Relaxed structures from a DFT study of interstitial Mn in GaAs (F-43m)

They can include metastable forms, forms that only their symmetry keeps from distorting, and reference structures, such as a clean host or a free molecule. Many lattices were held, and may come from another functional.

A supercell with the defect (32 As, 32 Ga and 1 Mn atoms, charge +2, net moment 5 μB), relaxed in r2SCAN:
65
Lattice="0 11.3437 0 -11.3437 0 0 0 0 11.3437" pbc="T T T"
Mn -8.508 0.002 -0.001
Ga -5.578 0.003 0
Ga -0.094 0.003 0
Ga -2.836 2.839 0
Ga -8.508 2.932 0
Ga -5.671 5.674 0
Ga -0.001 5.674 0
Ga -8.508 8.416 0
Ga -2.836 8.51 0
As -4.241 1.436 1.433
As -7.074 4.269 1.433
As -1.429 4.267 1.407
As -9.941 7.08 1.433
As -4.243 7.082 1.407
As -1.431 9.913 1.433
As -9.962 1.457 1.454
As -7.053 9.892 1.454
Ga -2.836 0.003 2.837
Ga -5.665 2.846 2.843
Ga -8.508 5.674 2.837
Ga -2.836 5.675 2.845
Ga -0.007 8.503 2.843
Ga -8.508 0.003 2.93
Ga -0.073 2.912 2.909
Ga -5.599 8.437 2.909
As -7.074 1.436 4.266
As -1.429 1.41 4.265
As -9.915 4.267 4.264
As -4.252 4.259 4.256
As -7.101 7.082 4.264
As -1.42 7.091 4.256
As -9.941 9.913 4.266
As -4.243 9.939 4.264
Ga -5.671 0.003 5.672
Ga -0.001 0.003 5.672
Ga -8.508 2.839 5.672
Ga -2.836 2.848 5.672
Ga -5.663 5.675 5.672
Ga -0.009 5.675 5.671
Ga -8.508 8.51 5.672
Ga -2.836 8.502 5.672
As -9.941 1.436 7.077
As -4.243 1.41 7.079
As -7.1 4.267 7.079
As -1.42 4.259 7.088
As -9.915 7.082 7.079
As -4.252 7.091 7.088
As -7.074 9.913 7.077
As -1.429 9.939 7.079
Ga -8.508 0.003 8.413
Ga -5.599 2.912 8.434
Ga -0.073 8.437 8.434
Ga -2.836 0.003 8.507
Ga -0.008 2.846 8.5
Ga -8.508 5.674 8.507
Ga -2.836 5.675 8.499
Ga -5.665 8.503 8.5
As -1.431 1.436 9.91
As -7.053 1.457 9.889
As -9.941 4.269 9.91
As -4.243 4.267 9.936
As -7.074 7.08 9.91
As -1.429 7.082 9.936
As -9.963 9.892 9.889
As -4.241 9.913 9.91

A supercell with the defect (108 As, 108 Ga and 1 Mn atoms, charge +2, net moment 5 μB), relaxed in r2SCAN:
217
Lattice="0 17.0155 0 -17.0155 0 0 0 0 17.0155" pbc="T T T"
Mn -14.182 0.001 0.001
Ga -11.241 0 0
Ga -5.672 0 -0.001
Ga -0.105 -0.001 0.001
Ga -2.857 2.842 0.003
Ga -14.18 2.939 0
Ga -5.672 5.677 -0.001
Ga -0.005 5.693 0.003
Ga -14.179 8.508 -0.001
Ga -8.503 8.508 -0.001
Ga -2.84 8.507 0
Ga -11.338 11.323 0.003
Ga -5.672 11.339 0
Ga -14.181 14.076 0.001
Ga -8.487 14.175 0.003
As -9.903 1.436 1.434
As -4.262 1.42 1.42
As -12.744 4.277 1.434
As -7.086 4.259 1.42
As -1.433 4.269 1.407
As -15.599 7.097 1.42
As -9.92 7.094 1.42
As -4.258 7.093 1.418
As -12.76 9.918 1.42
As -7.087 9.922 1.418
As -1.425 9.921 1.422
As -15.616 12.738 1.436
As -9.911 12.747 1.407
As -4.259 12.755 1.422
As -7.082 15.596 1.42
As -1.442 15.579 1.436
As -15.635 1.455 1.455
As -12.725 15.561 1.455
Ga -2.858 0.003 2.842
Ga -11.334 2.846 2.844
Ga -5.674 2.841 2.84
Ga -14.183 5.693 2.841
Ga -8.504 5.676 2.837
Ga -2.848 5.684 2.845
Ga -11.339 8.506 2.84
Ga -5.672 8.508 2.84
Ga -0.005 8.509 2.841
Ga -14.177 11.321 2.842
Ga -8.496 11.331 2.845
Ga -2.84 11.339 2.839
Ga -5.671 14.174 2.841
Ga -0.011 14.169 2.847
Ga -8.487 17.012 2.841
Ga -14.181 -0.001 2.94
Ga -0.082 2.916 2.918
Ga -11.264 14.098 2.917
As -12.745 1.435 4.276
As -7.086 1.421 4.259
As -1.435 1.405 4.27
As -15.586 4.269 4.269
As -9.921 4.259 4.258
As -4.257 4.256 4.256
As -12.759 7.093 4.259
As -7.09 7.09 4.255
As -1.421 7.092 4.257
As -15.602 9.921 4.26
As -9.924 9.923 4.256
As -4.256 9.924 4.256
As -12.775 12.745 4.27
As -7.088 12.758 4.257
As -1.425 12.755 4.26
As -15.616 15.579 4.277
As -9.911 15.609 4.269
As -4.259 15.593 4.26
Ga -5.672 0 5.676
Ga -0.007 0.003 5.694
Ga -14.183 2.842 5.693
Ga -8.504 2.839 5.675
Ga -2.849 2.845 5.684
Ga -11.341 5.676 5.675
Ga -5.673 5.676 5.675
Ga -0.009 5.684 5.684
Ga -14.18 8.507 5.676
Ga -8.504 8.507 5.675
Ga -2.84 8.509 5.675
Ga -11.335 11.331 5.684
Ga -5.671 11.34 5.675
Ga -0.003 11.339 5.676
Ga -14.177 14.173 5.694
Ga -8.496 14.171 5.684
Ga -2.84 14.177 5.676
Ga -11.338 17.012 5.693
As -15.6 1.42 7.097
As -9.92 1.421 7.093
As -4.258 1.417 7.094
As -12.759 4.259 7.093
As -7.089 4.256 7.09
As -1.421 4.256 7.093
As -15.597 7.093 7.094
As -9.924 7.091 7.09
As -4.255 7.09 7.091
As -12.763 9.922 7.094
As -7.09 9.924 7.091
As -1.421 9.924 7.092
As -15.602 12.755 7.095
As -9.924 12.759 7.093
As -4.256 12.759 7.092
As -12.76 15.595 7.097
As -7.087 15.598 7.093
As -1.425 15.594 7.095
Ga -14.179 0 8.507
Ga -8.503 0.001 8.507
Ga -2.84 0 8.508
Ga -11.338 2.842 8.505
Ga -5.671 2.841 8.507
Ga -0.004 2.841 8.51
Ga -14.179 5.677 8.507
Ga -8.503 5.676 8.505
Ga -2.839 5.676 8.509
Ga -11.339 8.508 8.507
Ga -5.672 8.508 8.507
Ga -0.004 8.508 8.508
Ga -14.18 11.339 8.508
Ga -8.504 11.341 8.509
Ga -2.84 11.34 8.507
Ga -11.339 14.175 8.51
Ga -5.672 14.176 8.508
Ga -0.005 14.174 8.507
As -12.759 1.42 9.917
As -7.086 1.418 9.922
As -1.423 1.421 9.922
As -15.6 4.259 9.922
As -9.923 4.257 9.922
As -4.254 4.255 9.925
As -12.762 7.094 9.922
As -7.089 7.091 9.924
As -1.42 7.09 9.925
As -15.597 9.922 9.923
As -9.924 9.925 9.925
As -4.255 9.924 9.925
As -12.759 12.756 9.922
As -7.09 12.76 9.925
As -1.421 12.758 9.924
As -15.599 15.596 9.918
As -9.92 15.595 9.922
As -4.258 15.598 9.923
Ga -11.337 0.005 11.322
Ga -5.672 0.001 11.339
Ga -14.175 2.843 11.322
Ga -8.494 2.846 11.33
Ga -2.839 2.839 11.34
Ga -11.333 5.686 11.33
Ga -5.669 5.676 11.339
Ga -0.001 5.676 11.34
Ga -14.179 8.508 11.339
Ga -8.503 8.51 11.339
Ga -2.839 8.506 11.34
Ga -11.341 11.341 11.34
Ga -5.673 11.341 11.34
Ga -0.009 11.331 11.332
Ga -14.183 14.175 11.323
Ga -8.504 14.178 11.34
Ga -2.848 14.171 11.332
Ga -0.005 17.012 11.323
As -15.613 1.436 12.739
As -9.909 1.408 12.745
As -12.771 4.271 12.745
As -15.586 12.747 12.746
As -12.744 15.582 12.739
As -1.433 15.609 12.746
As -4.257 1.421 12.756
As -7.086 4.257 12.758
As -1.422 4.259 12.757
As -15.6 7.094 12.756
As -9.923 7.094 12.758
As -4.254 7.091 12.76
As -12.759 9.922 12.756
As -7.089 9.925 12.76
As -1.421 9.923 12.76
As -9.921 12.757 12.757
As -4.257 12.759 12.76
As -7.086 15.595 12.756
Ga -14.179 0 14.077
Ga -11.262 2.918 14.098
Ga -0.082 14.098 14.1
Ga -8.486 0.005 14.173
Ga -5.669 2.842 14.174
Ga -0.008 2.846 14.17
Ga -14.175 5.694 14.173
Ga -8.494 5.686 14.169
Ga -2.839 5.676 14.177
Ga -11.338 8.511 14.174
Ga -5.671 8.508 14.175
Ga -0.004 8.506 14.175
Ga -14.183 11.323 14.174
Ga -8.504 11.341 14.177
Ga -2.849 11.331 14.171
Ga -11.334 14.171 14.17
Ga -5.674 14.175 14.175
Ga -2.857 17.012 14.174
As -7.082 1.42 15.595
As -1.44 1.435 15.58
As -12.723 1.457 15.559
As -15.614 4.277 15.58
As -9.909 4.271 15.607
As -4.257 4.259 15.594
As -12.759 7.098 15.595
As -7.086 7.094 15.597
As -1.423 7.093 15.595
As -15.6 9.918 15.596
As -9.92 9.922 15.594
As -4.258 9.922 15.598
As -12.745 12.74 15.58
As -1.435 12.745 15.61
As -7.086 12.756 15.595
As -15.635 15.561 15.561
As -9.903 15.582 15.58
As -4.262 15.595 15.596
Ga -8.486 2.843 17.01
Ga -11.337 5.694 17.01
Ga -0.007 11.321 17.013
Ga -2.858 14.173 17.013

A supercell with the defect (32 As, 32 Ga and 1 Mn atoms, charge +2, net moment 5 μB), relaxed in HSE06 with r2SCAN's correction to the forces for the k-mesh:
65
Lattice="0 11.3332 0 -11.3332 0 0 0 0 11.3332" pbc="T T T"
Mn -8.5 0 0
Ga -5.571 0.001 -0.001
Ga -0.097 -0.001 0
Ga -2.834 2.834 0
Ga -8.5 2.929 -0.001
Ga -5.667 5.666 0
Ga -0.002 5.666 0
Ga -8.501 8.403 0
Ga -2.834 8.499 0
As -4.237 1.433 1.432
As -7.068 4.264 1.432
As -1.428 4.262 1.406
As -9.933 7.07 1.432
As -4.239 7.072 1.405
As -1.431 9.901 1.432
As -9.959 1.459 1.458
As -7.041 9.875 1.458
Ga -2.834 0 2.834
Ga -5.66 2.841 2.841
Ga -8.501 5.666 2.834
Ga -2.834 5.667 2.842
Ga -0.008 8.492 2.841
Ga -8.501 -0.001 2.93
Ga -0.076 2.91 2.909
Ga -5.591 8.423 2.909
As -7.067 1.433 4.263
As -1.428 1.406 4.261
As -9.906 4.262 4.261
As -4.248 4.253 4.251
As -7.094 7.073 4.261
As -1.419 7.082 4.251
As -9.933 9.901 4.263
As -4.239 9.928 4.261
Ga -5.667 0 5.666
Ga -0.002 0 5.667
Ga -8.501 2.834 5.667
Ga -2.834 2.842 5.666
Ga -5.658 5.667 5.666
Ga -0.009 5.667 5.666
Ga -8.501 8.499 5.667
Ga -2.834 8.492 5.667
As -9.933 1.433 7.069
As -4.238 1.406 7.071
As -7.094 4.262 7.071
As -1.419 4.253 7.08
As -9.906 7.072 7.071
As -4.248 7.082 7.081
As -7.068 9.901 7.069
As -1.428 9.928 7.071
Ga -8.5 0.001 8.404
Ga -5.589 2.911 8.422
Ga -0.076 8.424 8.423
Ga -2.834 0 8.499
Ga -0.009 2.841 8.492
Ga -8.501 5.666 8.499
Ga -2.834 5.667 8.491
Ga -5.66 8.492 8.493
As -1.43 1.433 9.9
As -7.04 1.461 9.872
As -9.933 4.264 9.9
As -4.238 4.262 9.927
As -7.067 7.07 9.9
As -1.428 7.073 9.927
As -9.959 9.875 9.874
As -4.237 9.901 9.9

A supercell with the defect (32 As, 32 Ga and 1 Mn atoms, charge +2, net moment 5 μB), relaxed in PBEsol with r2SCAN's correction to the forces for the k-mesh:
65
Lattice="0 11.3667 0 -11.3667 0 0 0 0 11.3667" pbc="T T T"
Ga -5.607 -0.001 0.001
Ga -0.078 0.001 -0.001
Ga -2.842 2.839 0
Ga -8.527 2.918 0.001
Ga -11.364 5.683 0
Ga -5.687 5.683 0
Ga -8.525 8.447 -0.001
Ga -2.842 8.529 0
Mn -8.526 11.365 0.002
As -4.253 1.436 1.434
As -9.975 1.451 1.45
As -7.09 4.272 1.434
As -1.431 4.274 1.407
As -9.959 7.097 1.434
As -4.252 7.095 1.406
As -7.074 9.917 1.45
As -1.429 9.933 1.434
Ga -2.842 0 2.838
Ga -5.676 2.85 2.848
Ga -8.526 5.683 2.838
Ga -0.007 8.518 2.848
Ga -8.525 0 2.919
Ga -0.072 2.911 2.913
Ga -2.842 5.683 2.851
Ga -5.615 8.453 2.913
As -7.089 1.437 4.27
As -1.432 1.408 4.273
As -9.932 4.274 4.272
As -4.26 4.266 4.264
As -7.118 7.093 4.273
As -1.422 7.104 4.263
As -9.959 9.933 4.27
As -4.252 9.96 4.272
Ga -11.364 0 5.683
Ga -5.687 0 5.683
Ga -8.526 2.839 5.683
Ga -2.843 2.851 5.684
Ga -5.675 5.683 5.684
Ga -0.01 5.684 5.683
Ga -8.526 8.529 5.683
Ga -2.842 8.516 5.683
As -9.96 1.436 7.095
As -4.253 1.408 7.094
As -7.117 4.273 7.094
As -1.423 4.266 7.101
As -9.932 7.095 7.093
As -4.26 7.103 7.101
As -7.09 9.933 7.095
As -1.431 9.96 7.093
Ga -8.527 -0.001 8.448
Ga -2.842 0 8.528
Ga -0.008 2.85 8.517
Ga -5.616 2.909 8.457
Ga -8.526 5.683 8.528
Ga -2.843 5.683 8.516
Ga -5.676 8.518 8.517
Ga -0.072 8.454 8.456
As -7.077 1.449 9.918
As -1.429 1.437 9.93
As -9.96 4.272 9.931
As -7.089 7.097 9.93
As -9.975 9.917 9.915
As -4.253 9.933 9.931
As -4.253 4.273 9.958
As -1.432 7.094 9.959
